First-principles data

| Formula | Space group | Method | Remark | Heat of formation [eV per atom] | observed |
|---|---|---|---|---|---|
| ordered Sn$_{0.2}$Ge$_{0.8}$Se | Immm, orthorhombic | DFT-r2SCAN | - | -0.18 | - |
| In$_8$AlGaP$_6$Bi$_4$ | C2, monoclinic | PET-OMAD-S (machine-learned potential) | - | -0.06 | - |
| MoW$_2$S$_5$Te | P3m1, trigonal | rVV10 | - | -0.72 | - |
| La$_2$GeCl$_2$ | R$\bar{3}$m, rhombohedral | DFT-r2SCAN | doubtful: it includes the strain energy of another functional's geometry | -1.98 | - |
| VSiGe | P3$_1$12, trigonal | MS1 | doubtful: it includes the strain energy of another functional's geometry | -0.26 | - |
| Pt$_2$NbSe$_3$Te$_3$ | P3m1, trigonal | rev-vdW-DF2 | - | -0.41 | - |
| Ca2RuTaO6 | C2/m | DFT-PBEsol | - | -2.57 | - |
| Ba$_2$PdAu$_3$Ga$_4$ intermetallic | P$\bar{4}$m2, tetragonal | MS1 | doubtful: it includes the strain energy of another functional's geometry | -0.70 | - |
| YAu$_4$Ag$_2$ intermetallic | I4/mmm, tetragonal | PET-MAD-S 1.6 (machine-learned potential) | - | -0.41 | - |
| CdAt$_2$ | P6$_3$mc, hexagonal | GAM | doubtful: it includes the strain energy of another functional's geometry | -0.62 | - |
| silver indium tin antimonide Ag$_2$In$_2$SnSb | R3m, rhombohedral | MACE-MPA-0 (machine-learned potential) | - | 0.00 | - |
| scandium aluminum antimonide Sc$_2$AlSb | Cmcm, orthorhombic | DFT-r2SCAN | - | -0.74 | - |
| PdV$_2$AsS$_4$ | P312, trigonal | DFT-PBEsol | - | -0.77 | - |
| technetium silver fluoride TcAgF$_6$ | R$\bar{3}$, rhombohedral | DFT-PBEsol | - | -1.77 | - |
| Hf$_3$Zr$_3$VBi$_2$ intermetallic | P$\bar{6}$2m, hexagonal | AM05 | doubtful: it includes the strain energy of another functional's geometry | -0.22 | - |
| ordered ZrTe$_{1.25}$S$_{0.75}$ | Cm, monoclinic | TM | doubtful: it includes the strain energy of another functional's geometry | -1.19 | - |
| potassium yttrium niobium oxide KYNb$_2$O$_6$ | I$\bar{4}$2m, tetragonal | MACE-MPA-0 (machine-learned potential) | - | -2.73 | - |
| scandium indium oxide ScInO$_3$ | P6$_3$/mmc, hexagonal | DFT-PBEsol | - | -2.59 | - |
| lanthanum palladium gold oxide La$_2$PdAuO$_6$ | R$\bar{3}$, rhombohedral | vdW-DF-C09 | doubtful: it includes the strain energy of another functional's geometry | -2.04 | - |
| Mn$_2$Co$_3$Au$_3$ intermetallic | Pmmm, orthorhombic | MACE-MPA-0 (machine-learned potential) | - | 0.10 | - |
| Ir$_4$MgZnHf$_2$ intermetallic | I4/mmm, tetragonal | DFT (LDA) | doubtful: it includes the strain energy of another functional's geometry | -0.70 | - |
| lanthanum iridium rhodium germanide La$_2$Ir$_3$RhGe$_4$ | P$\bar{4}$m2, tetragonal | r2SCAN+rVV10 | - | -0.92 | - |
| NiAg$_8$In$_5$ intermetallic | Amm2, orthorhombic | SOGGA | - | -0.03 | - |
| ordered Sn$_{0.5}$Ge$_{0.5}$Se | P2$_1$/c, monoclinic | DFT (LDA) | doubtful: it includes the strain energy of another functional's geometry | -0.31 | - |
| Mg3CdBeSeTe4 | Cm | DFT-PBEsol | - | -0.65 | - |
| Mg2C3 | C2/m | DFT (LDA) | - | 0.27 | Mg2C3 (Pnnm): formation enthalpy 79.5 kJ/mol (298 K) |
| lithium silver aluminum selenide LiAgAl$_2$Se$_4$ | I$\bar{4}$2m, tetragonal | DFT-PBEsol | - | -0.80 | - |
| Ca$_2$SOCl$_2$ | C2, monoclinic | DFT (LDA) | - | -2.39 | - |
| nickel aluminum gallium arsenide Ni$_{10}$AlGaAs$_2$ | I4/mmm, tetragonal | DFT-PBEsol | - | -0.36 | - |
| rubidium uranate | I4/mmm, tetragonal | revTPSS | - | -2.61 | formation enthalpy -452 kcal/mol (298 K, solution-reaction calorimetry) |
| hafnium zirconium platinum germanide HfZr$_2$Pt$_4$Ge$_4$ | Immm, orthorhombic | r2SCAN+rVV10 | - | -0.83 | - |
| Ni3In | P63/mmc | mBEEF | doubtful | -0.08 | formation enthalpy -47.1 kJ/mol, or -0.122 eV per atom (at 298 K) |